{"compound": "Heusler Ni₂MgSn", "measured": "volume = 14.17 Å³/atom (diffraction)", "method": "SevenNet-l3i5 (machine-learned potential)", "volume [Å³/atom]": 15}
{"compound": "InAl2P3", "space_group": "Cm", "method": "GGA-PBEsol", "formation energy [eV/atom]": -0.4}